Calculated properties

Ag2AuGaF6 (silver gold gallium fluoride) (C2/m); WC; me*: 0.92 m0
ZrCo3B2 (zirconium cobalt boride) (R-3m), Nb dopant on a Zr site (site 1 of 2), 1 in every 6 substituted; DFT-r2SCAN; lattice parameter a: 8.351 Å; cell parameter along the c axis: 8.904 Å; ⟨d⟩ from the doped site to its 20 NNs: 2.886 Å; volume change per atom: -0.855 %
intermetallic La2MnPt9 (P4/mmm); WC; electronic DOS in a window of about ±0.4 eV centered on the Fermi energy: 0.695 states/eV per atom; spin polarization P close to the Fermi level: 11.23 %; largest local spin magnetic moment μ_spin: 3.986 μ_B
intermetallic Sc3Zn2Ga (P-3m1); DFT-HSE06 (remark: doubtful: it includes the strain energy of another functional's geometry); heat of formation: -0.51 eV atom⁻¹
intermetallic MnFe2Ni (P4mm), Al dopant on a Ni site, 1 in every 9 substituted; BEEF-vdW (remark: doubtful: it includes the strain energy of another functional's geometry); energy of substitution: -2.01 eV
Ta9Co2S6 (tantalum cobalt sulfide) (P-62m); r2SCAN+rVV10; electronic DOS in a window of about ±0.4 eV centered on the Fermi energy: 0.499 states/eV per atom
YTi2S4I (P4/mmm), (101) facet, slab thickness = 12.4 Å; DFT-r2SCAN; electronic DOS in a window of about ±0.2 eV centered on the Fermi energy: 0.542 states/eV per atom
Ba2In2O5 (Ima2), Tl substituting for In (4-fold site), 1 in 8; DFT-HSE06; computed widest band gap in the vicinity of the Fermi level: 1.915 eV; computed HOMO-LUMO gap: 1.915 eV [lab value: Ba2In2O5 (Ima2): optical gap 2.94 eV (at an unstated temperature, by diffuse reflectance spectroscopy, on a polycrystal)]
Li2MnTeO6 (C2), (100) surface, 4.7 Å film; DFT-HSE06; IP: 6.95 eV
Rh5Pt2 (I4/mmm), neutral Rh vacancy (site 3 of 3), 35-atom cell; DFT-r2SCAN; mean outward relaxation of the nearest neighbours around the defect: -0.030 Å; maximum host-atom displacement: 0.055 Å
intermetallic Sc2RuZn4 (P4/nmm), (100) facet, slab thickness = 6.7 Å; r2SCAN+SOC (remark: doubtful: it includes the strain energy of another functional's geometry); E_surf: 1.54 J m⁻²
CsK2CdF5 (Immm), neutral Cd vacancy, 36-atom cell, from the pure elements; DFT-r2SCAN; E_form: 8.39 eV
Ti3Ge (titanium germanide) (Cmcm), (100) facet, slab thickness = 9.0 Å; HSE12s; electronic DOS in a window of about ±0.2 eV centered on the Fermi energy: 0.595 states/eV per atom
FrLi2P (francium lithium phosphide) (Pmmn); DFT-PBEsol; VRH shear modulus G: 12.70 GPa; aggregate Young's modulus Y (VRH): 31.90 GPa; maximum phonon frequency at Γ (simulation cell): 465.2 cm⁻¹; VRH Poisson's ratio: 0.256; longitudinal sound velocity vl (polycrystalline): 2.939 km/s; transverse sound velocity vt of the polycrystalline aggregate: 1.683 km/s
TiVO3 (titanium vanadium oxide) (R32), neutral O vacancy (site 2 of 2), 40-atom host supercell, chemical potentials taken from the elemental phases; DFT-HSE06 (remark: doubtful: it includes the strain energy of another functional's geometry); E_form: 5.60 eV
intermetallic Zr5TiZn4 (P4/mmm), (110) facet, slab thickness = 4.6 Å; DFT-r2SCAN; nearest-neighbor distance averaged over all atoms: 2.798 Å; distance between the top and bottom atomic planes of the slab: 2.627 Å; closest atom–atom distance: 2.732 Å
RbCuO2 (C2/c), (100) surface, 15.9 Å film; N12 (remark: doubtful: it includes the strain energy of another functional's geometry); E_surf: 0.45 J m⁻²
Sr2Ir2CuSi3 (strontium iridium copper silicide) (Amm2); DFT-r2SCAN; lattice parameter a: 4.157 Å; unit-cell edge length b: 4.247 Å; cell parameter along the c axis: 17.14 Å
BiInF6 (bismuth indium fluoride) (R-3), (11-20) facet, slab thickness = 11.7 Å; DFT (LDA) (remark: doubtful: it includes the strain energy of another functional's geometry); E_surf: 0.74 J m⁻²
intermetallic Ru5Pt (P-6m2), (11-20) facet, slab thickness = 4.1 Å; PET-OMAD-S (machine-learned potential); E_surf: 3.23 J m⁻²
PdZn5 (P-62m), (10-10) surface, 4.1 Å film; DFT-HSE06 (remark: doubtful); work function: 3.64 eV
intermetallic PtNi3 (R-3m), (11-20) facet, slab thickness = 3.9 Å; DFT (LDA); work function: 4.75 eV
NiAs-type AlP (P63/mmc), As substituting for Al, 1 in 18; LAK; electronic DOS in a window of about ±0.4 eV centered on the Fermi energy: 0.115 states/eV per atom
LiCO2 (P21/c), B dopant on a C site, 1 in every 8 substituted; DFT-r2SCAN; total magnetization of the cell: 1 μ_B; largest local spin magnetic moment μ_spin: 0.149 μ_B
intermetallic VOs (Pm-3m); DFT-PBEsol; electronic DOS in a window of about ±0.4 eV centered on the Fermi energy: 1.271 states/eV per atom
SiTe (Cmc21), freestanding sheet, 1 ML; SCAN+rVV10; electron affinity (EA): 3.86 eV
6R-TaS2 (R3m); r2SCAN+rVV10; electronic DOS in a window of about ±0.4 eV centered on the Fermi energy: 0.502 states/eV per atom
K2HgCl4 (C2/m); MACE-MPA-0+D3(BJ) (machine-learned potential); volume per atom: 29.2 Å3/atom [lab value: K2HgCl4 (Pnma): volume 30.60 Å³/atom (diffraction)]
HfFeIr2Co2Ga2 (P-4m2), neutral Hf vacancy, 32-atom cell, from the pure elements; DFT-r2SCAN (remark: doubtful: it includes the strain energy of another functional's geometry); E_form: 2.75 eV
intermetallic NbW2MoCo8 (P3m1), neutral Mo on the W site (next to 12 Co, 1 Nb and 3 W), 36-atom host supercell, chemical potentials taken from the elemental phases; DFT-r2SCAN; E_form: 0.05 eV
intermetallic AuInSn (P63mc), neutral In vacancy, 24-atom host supercell, chemical potentials taken from the elemental phases; DFT-HSE06 (remark: doubtful: it includes the strain energy of another functional's geometry); E_form: 0.46 eV
K2HfHF5 (Amm2); DFT-HSE06 (remark: doubtful: it includes the strain energy of another functional's geometry); heat of formation: -3.00 eV atom⁻¹